DFT results

crystal  symmetry  case  functional  result  measured
YLuO$_3$  Cm  Ba$_{\mathrm{Lu}}$ center (site 2 of 3), substituted fraction x = 1/6  HSE06  calculated largest eigenvalue gap in the neighborhood of the Fermi level 3.270 eV; calculated energy gap between occupied and unoccupied states 2.058 eV; total magnetization of the cell 1 μB; maximum local spin moment 0.543 μB  -
MgCd$_5$Te$_6$  P-4m2  -  WC  calculated largest eigenvalue gap in the neighborhood of the Fermi level 0.786 eV; calculated energy gap between occupied and unoccupied states 0.786 eV  -
CdCoC$_2$O$_6$  R-3  neutral V$_{\mathrm{O}}$ center, cell size N$_{atoms}$ = 40  HSEsol  calculated largest eigenvalue gap in the neighborhood of the Fermi level 3.719 eV; calculated energy gap between occupied and unoccupied states 3.719 eV; total magnetization of the cell 12 μB; maximum local spin moment 2.721 μB  -
Ca$_2$YAgSe$_4$  P2/m  neutral V$_{\mathrm{Ca}}$ center (site 2 of 2), cell size N$_{atoms}$ = 32  HSE06  calculated largest eigenvalue gap in the neighborhood of the Fermi level 0.857 eV; calculated energy gap between occupied and unoccupied states 0.097 eV  -
CdGa$_2$O$_4$  P-42m  -  HSE06  calculated largest eigenvalue gap in the neighborhood of the Fermi level 3.135 eV; calculated energy gap between occupied and unoccupied states 3.135 eV  CdGa2O4 (Fd-3m): band gap 3.5 eV (powder, diffuse reflectance)
Sc5Ga3N8  P2/m  In substituting for Ga (site 2 of 2), 1 in 6  r²SCAN  calculated largest eigenvalue gap in the neighborhood of the Fermi level 1.538 eV; calculated energy gap between occupied and unoccupied states 1.538 eV  -
Ga8P7As  Fmm2  Sb substituting for P (site 3 of 3), 1 in 14  HSE06  calculated largest eigenvalue gap in the neighborhood of the Fermi level 1.787 eV; calculated energy gap between occupied and unoccupied states 1.787 eV  -
Ba$_3$CaTe$_4$  P2/c  Se$_{\mathrm{Te}}$ center (next to 4 Ba and 2 Ca), x_Se = 12.5%  GGA-PBEsol  calculated largest eigenvalue gap in the neighborhood of the Fermi level 1.435 eV; calculated energy gap between occupied and unoccupied states 1.435 eV  -
BaAgI$_3$  C2/m  neutral V$_{\mathrm{I}}$ center (next to 2 Ag), cell size N$_{atoms}$ = 30  r²SCAN0  calculated largest eigenvalue gap in the neighborhood of the Fermi level 2.945 eV; calculated energy gap between occupied and unoccupied states 1.074 eV; maximum local spin moment 0.120 μB  -
KAuC$_2$  P4/mmm  Cd$_{\mathrm{Au}}$ center, substituted fraction x = 1/8  HSE06  calculated largest eigenvalue gap in the neighborhood of the Fermi level 2.543 eV; calculated energy gap between occupied and unoccupied states 0.000 eV  -
calcium titanate-type MgAl$_2$O$_4$  -  Na$_{\mathrm{Al}}$ center, x_Na = 25%  HSE06  calculated largest eigenvalue gap in the neighborhood of the Fermi level 4.422 eV; calculated energy gap between occupied and unoccupied states 0.000 eV; total magnetization of the cell 2 μB; maximum local spin moment 0.663 μB  -
Mg2Zn3SSe4  R3m  Cd substituting for Mg (site 2 of 2), 1 in 8  HSEsol  calculated largest eigenvalue gap in the neighborhood of the Fermi level 2.495 eV; calculated energy gap between occupied and unoccupied states 2.495 eV  -